| Crystal | Symmetry | Case | Functional | Remark | Result | observed |
|---|---|---|---|---|---|---|
| Ge3Sn | P21/m | (010) face, film thickness: 4.1 Å, termination: H | DFT-r2SCAN | - | VBM depth below vacuum 5.52 eV | - |
| Si9C | Imm2 | - | MACE-MPA-0 (machine-learned potential) | - | bulk modulus 76 GPa | - |
| C49 titanium disilicide | Cmcm | (001) face, slab thickness = 7.1 Å | optB88-vdW | - | work function φ 4.65 eV | TiSi2 (Fddd): work function 4.1 eV |
| fcc iridium | - | (001) face, slab thickness = 3.8 Å | vdW-DF-C09 | - | D(E) averaged from about 0.2 eV below to about 0.2 eV above EF 1.844 states/eV per atom | - |
| MgZnO2 | P4/mmm | - | PBE+U | - | theoretical Eg 1.77 eV | MgZnO2 (alloy, P63mc): band gap 4.5 eV (film) |
| HfO2 | Pca21 | neutral Hf vacancy, 24-atom cell | DFT-r2SCAN | doubtful | cell spin magnetic moment 4 μB; largest atomic spin magnetic moment 0.860 μB | - |
| B2NP | R3m | (11-20) surface, 5.8 Å film | PET-OMat-S (machine-learned potential) | - | surface energy σ -0.02 J m⁻² | - |
| In2SeS | R3m | - | PBE+D3(BJ) | - | a-axis length 3.967 angstrom; c 24.47 angstrom; mass per unit volume 5.090 g/cm3; average nearest-neighbor distance 2.599 angstrom; average nearest-neighbor distance around Se (CN = 3) 2.641 angstrom; average nearest-neighbor distance around S (CN = 3) 2.556 angstrom | - |
| Ni2CuAu5 | P2/m | - | DFT (LDA) | - | E_mix (ref. NiCu3 and NiAu3, both R-3m) 19.96 meV atom⁻¹ | - |
| Sr2CN2Cl2 | C2/m | (100) face, slab thickness = 4.8 Å | HSE06@PBE | - | VBM depth below vacuum 6.01 eV | - |
| Cd4Zn2SeSTe4 | C2 | - | PBE+D3+U | - | me* 0.09 m0 | - |
| Si7C | P-43m | neutral silicon-on-carbon antisite, 32-atom cell, Si-rich growth conditions | SCAN | doubtful: it includes the strain energy of another functional's geometry | formation energy -0.35 eV | - |
| Pb2ZrTiO6 | P4mm | F substituting for O (next to 1 Zr), 1 in 18 | SevenNet-0 (machine-learned potential) | - | substitutional energy -0.53 eV | - |
| HfSiC2 | P63mc | (11-20) face, slab thickness = 5.0 Å | DFT-PBEsol | doubtful: it includes the strain energy of another functional's geometry | surface energy σ 1.81 J m⁻² | - |
| SnSSe | C2/m | two-dimensional crystal, layer count 1 | PBE+D3(BJ) | - | cleavage energy Ecl 0.34 J m⁻² | - |
| Sb2Te3 (antimony telluride) | - | arsenic-on-tellurium substitution (6-fold site) in a sheet, in-plane strain εxx = εyy = -2%, 3.7% As | DFT-PBE | - | work function φ 4.90 eV | - |
| TiHf2O6 | C222 | - | DFT-PBEsol | - | a-axis length 6.068 angstrom; lattice constant b 10.25 angstrom; c 6.582 angstrom | - |
| La2LuAlO6 | C2/m | - | SevenNet-0 (machine-learned potential) | - | Voigt–Reuss–Hill shear modulus 54.74 GPa; Hill Young's modulus EH 146.9 GPa; highest Γ-point phonon frequency of the simulation cell 679.7 1/cm; νH 0.342; polycrystalline P-wave velocity 5.559 km s⁻¹; vt (polycrystal) 2.723 km s⁻¹ | - |
| Ag2NiSn | P4/nmm | (100) face, slab thickness = 6.3 Å | DFT-PBEsol | - | surface energy σ 1.12 J m⁻² | - |
| As2Se3 (arsenic triselenide) | - | two-dimensional crystal | DFT-PBE | - | average nearest-neighbor distance 2.422 angstrom; thickness between the outermost atoms 2.893 angstrom; lattice constant b 12.06 angstrom; average nearest-neighbor distance around Se (CN = 2) 2.444 angstrom | - |
| tetragonal PbTiO3 | P4mm | neutral Ti vacancy, 30-atom cell | PBE+U | - | theoretical width of the largest electronic gap close to EF 1.790 eV; theoretical energy gap between occupied and unoccupied states 0.000 eV | - |
| GePtS2Se2 | P2/m | two-dimensional crystal, layer count 1 | HSEsol | - | CBM depth below vacuum 4.75 eV | - |
| Cd5S2Se2Te | I-4m2 | (100) face, slab thickness = 8.6 Å | DFT-r2SCAN | - | average nearest-neighbor distance 2.577 angstrom; vertical distance between the film's topmost and bottommost nuclei 7.328 angstrom; minimum distance between any two atoms 2.497 angstrom | - |
| zincblende aluminum phosphide | - | (110) face, slab thickness = 9.7 Å | SCAN | - | CBM depth below vacuum 4.59 eV | - |
| Al6Te3Se2S | - | sheet | LAK | doubtful: it includes the strain energy of another functional's geometry | ΔE_mix vs. isostructural 2D Al2TeSe and 2D Al2TeS -2.136 meV atom⁻¹ | - |
| SiGe3C2O4 | C2 | - | rSCAN | doubtful: it includes the strain energy of another functional's geometry | heat of formation -0.99 eV atom⁻¹ | - |
| Fe2Se3O9 | P63/m | neutral Fe vacancy, 28-atom cell | DFT-HSE06 | not the ground state; doubtful | theoretical width of the largest electronic gap close to EF 1.189 eV | - |
| L10 PdNi | P4/mmm | (110) face, slab thickness = 5.6 Å | DFT-PBEsol | - | surface energy σ 2.12 J m⁻² | - |
| hexagonal cesium cadmium bromide | - | (10-10) face, slab thickness = 6.8 Å | revPBE | doubtful: it includes the strain energy of another functional's geometry | surface energy σ 0.06 J m⁻² | - |
| In4Se3S | P3m1 | neutral Se vacancy (site 1 of 3), 32-atom cell | PBE+D3(BJ) | - | mean radial shift ⟨Δr⟩ of the defect's first neighbours (negative if inward) -0.261 angstrom; largest host-atom relaxation distance 0.266 angstrom | - |
| GdLaO3 | P3m1 | (11-20) face, slab thickness = 3.8 Å | DFT-PBEsol | - | total magnetic moment per atom 1.40 μB/atom | - |
| Sn2SSe | P21/m | sheet, 1 layer | GLLB-SC | - | me* 0.22 m0 | - |